Simulation summary

According to r²SCAN+U, CoRbF4 [P4/mmm, no. 123] has a theoretical density of 3.89 g cm⁻³.
According to r²SCAN+rVV10, Fe2O4H [Pmc2_1, no. 26] has an E_f of -1.43 eV/atom.
At the r2SCAN level, TcMg2H7 [C2/c, no. 15] shows an atomic volume of 8.2 Å3/atom.
At the r²SCAN+U+rVV10 level, rubidium tetrachloroferrate(III) (RbFeCl4) [Cmcm, no. 63] shows a theoretical density of 2.91 g cm⁻³ and a decomposition energy (negative if stable) of 61 meV atom⁻¹.
According to r2SCAN, Cu3CaNa2O6 [C2/m, no. 12] has a maximum local magnetic moment of 0.27 μB, a volume magnetization μ0M of 0.08 T, an absolute spin polarisation at the Fermi level of 100 % and an E(lowest non-FM order) − E(FM) of 6 meV per magnetic atom.
According to PBE, Ga4Li [I4/m, no. 87] has a bulk modulus K of 46 GPa.
According to PBE, SnTa4Te [Pmma, no. 51] has a total magnetic moment per atom of 0.00 μ_B/atom.
According to r²SCAN+U+rVV10, MnK2Cl3 [C2/m, no. 12] has a theoretical density of 2.20 g cm⁻³ and a decomposition energy (negative if stable) of 206 meV atom⁻¹.
According to HSEsol, Ge2SeS [Pmc21] has a calculated E_gap of 1.34 eV. Experimentally, Ge2SeS (alloy, Pnma) has a band gap of 1.28 eV (optical absorption).
At the r2SCAN level, Pt2RbTe2 [I4/mmm, no. 139] (no spin) shows a theoretical density of 8.71 g cm⁻³, an energy of cohesion of 3.73 eV/atom and an electronic DOS g(EF) of 0.78 per eV per atom.
According to r²SCAN+rVV10, BiBe2Ni3 [P4/nmm, no. 129] has a total magnetic moment per atom of 0.00 μ_B/atom.
At the PBE level, Ni3S4 [Fd-3m] shows a theoretical density of 4.78 g cm⁻³, a decomposition energy (negative if stable) of -66 meV atom⁻¹, an energy of cohesion of 4.17 eV/atom and an electronic DOS g(EF) of 0.65 per eV per atom. When Ni3S4 (Fd-3m) is measured, the density is 4.83 g/cm³ (polydymite, calculated from X-ray cell).
At the r²SCAN+rVV10 level, NiMnSb2 [P-3m1, no. 164] shows a theoretical density of 7.82 g cm⁻³, a decomposition energy (negative if stable) of 64 meV atom⁻¹, an energy of cohesion of 3.71 eV/atom and an electronic DOS g(EF) of 0.57 per eV per atom.
According to r2SCAN, CoNi2BaO6 [P312, no. 149] has a theoretical density of 5.31 g cm⁻³, a decomposition energy (negative if stable) of 10 meV atom⁻¹ and an energy of cohesion of 4.89 eV/atom.
At the r²SCAN+U level, Rb2NaNiF6 [I4/mmm] (remark: the magnetic order is undecided) shows a maximum local magnetic moment of 0.90 μB, a volume magnetization μ0M of 0.08 T and an E(lowest non-FM order) − E(FM) of 0.0 meV per magnetic atom.
According to PBE, Ru2Ni2EuB4 [P4_2mc, no. 105] has an atomic volume of 11.2 Å3/atom.
At the r2SCAN level, Fe2RhPt [I4/mmm] shows a theoretical density of 12.45 g cm⁻³, a decomposition energy (negative if stable) of 54 meV atom⁻¹, an energy of cohesion of 5.35 eV/atom and an electronic DOS g(EF) of 0.75 per eV per atom.
At the r2SCAN level, Ru4ThSb12 [Im-3, no. 204] shows a calculated E_gap of 0.43 eV.
At the HSEsol level, CuSbS2 [Pnma] shows a calculated minimum direct band gap of 1.71 eV, a calculated Eg (with SOC) of 1.61 eV, a theoretical density of 5.14 g cm⁻³ and a decomposition energy (negative if stable) of -34 meV atom⁻¹. As measured, it has a smallest direct gap of 1.41 eV (orthorhombic chalcostibite, powder, UV-VIS-NIR diffuse reflectance), a band gap of 1.5 eV (direct, p-type) and a density of 4.98 g/cm³ (orthorhombic).
At the r²SCAN+U level, MnBe2O4 [C2/m, no. 12] shows an E_f of -2.49 eV/atom.
At the r2SCAN level, ReOs2O6 [P4_2/mnm, no. 136] shows an E_f of -1.19 eV/atom.
According to r²SCAN+U, CoMoO(PO4) [Pnnm] has a total magnetic moment per atom of 0.00 μ_B/atom.
At the r2SCAN level, Sr2MnO3F [I4mm] shows a frozen-geometry energy gain of ferromagnetic over antiparallel order of -36.8 meV per magnetic atom, a change in the magnetic energy difference (antiparallel minus parallel) per 1% volume increase of 5.45 meV per magnetic atom, a volume expansion with ferromagnetically aligned spins relative to antiferromagnetically aligned spins of 0.76 % and a ferromagnetic moment size normalised to that in the antiparallel configuration of 1.04.
At the PBE level, rubidium(I) oxide (Rb2O) [P4_2/mnm, no. 136] (no spin) shows an atomic volume of 31.8 Å3/atom. Measurements on Rb2O (Fm-3m) find a volume of 25.52 Å³/atom (diffraction).
At the r2SCAN level, monoclinic tantalum(IV) telluride [C2/m, no. 12] shows an E_f of -0.42 eV/atom.
At the r2SCAN level, dimanganese boride (Mn2B) [P6_222, no. 180] shows an atomic volume of 9.2 Å3/atom. As measured, Mn2B (I4/mcm) has a volume of 9.29 Å³/atom (diffraction).
According to r2SCAN, Th2YAs3 [I4/mmm, no. 139] has an atomic volume of 26.4 Å3/atom.
According to r²SCAN0, YRb3Cl6 [R-3, no. 148] has a calculated minimum direct band gap of 7.67 eV and a theoretical density of 2.62 g cm⁻³.
At the r2SCAN level, Cr2H(NH2)5 [P1] shows a total magnetic moment per atom of 0.00 μ_B/atom.
According to r2SCAN, SrIrO3 [R-3c] has an E_f of -1.79 eV/atom.
According to r²SCAN+U+rVV10, KLiMn2O4 [Cmcm] has an E_f of -2.04 eV/atom.
According to r2SCAN, YCr2O6 [P-31m] has an E_f of -2.53 eV/atom.